## SnGe₃S₂Se₆ [Pm]
r2SCAN+D3(BJ) results
unit-cell edge length a: 6.252 Å
unit cell dimension b: 3.610 Å
c-axis lattice parameter: 12.25 Å
crystal density: 5.252 g/cc
mean nearest-neighbor separation: 2.516 Å
lattice parameter β (conventional cell): 90.28 degrees

## Ti₂W₅ [R-3m]
r2SCAN results
volume per atom: 15.9 Å3/atom

## Rb₂CaCl₂I₂ [I4/mmm]
MACE-MPA-0 (machine-learned potential) results
formation energy: -2.02 eV per atom

## LaCuSeTe [R-3m]
SevenNet-l3i5 (machine-learned potential) results
bulk modulus: 50 GPa

## PtSi₂ [Fm-3m]
MACE-MPA-0 (machine-learned potential) results
lowest zone-centre optic mode frequency (negative when imaginary): 190.3 1/cm

## BaVN₃ [Cmcm], at a pressure of 16 GPa
r2SCAN results
D(E) averaged from about 0.2 eV below to about 0.2 eV above E_F: 0.163 states/eV per atom

## Nb₄C₂SeSTe₂ [Cm], (100)-plane biaxial strain: +0.5%
rVV10 results
volume per atom: 18.8 Å3/atom

## TaRe3 [P4/nmm]
PBEsol results
bulk modulus: 336 GPa

## MgY₂Rh₂ [Immm], at a pressure of 1.5 GPa
LDA results
D(E) averaged from about 0.2 eV below to about 0.2 eV above E_F: 0.528 states/eV per atom

## CaMg₂N₂ [P-3m1], uniaxial strain ε = -2.25% along [0001]
r2SCAN results
unit-cell edge length a: 3.546 Å
c-axis lattice parameter: 5.922 Å
crystal density: 3.006 g/cc
mean nearest-neighbor separation: 2.214 Å
minimum first-shell distance around N: 2.120 Å
maximum first-shell bond length around nitrogen: 2.207 Å
experiment: unstrained CaMg2N2 (P-3m1): a = 3.54, c = 6.091 Å

## Cd3SnSe2Te2 [Fmm2]
PBEsol results
lowest zone-centre optic mode frequency (negative when imaginary): 16.89 1/cm

## In₃As₂Sb [Pmn2₁]
PET-MAD-S 1.6 (machine-learned potential) results
remark: without LO-TO splitting
highest-frequency Γ mode without LO–TO splitting: 220 1/cm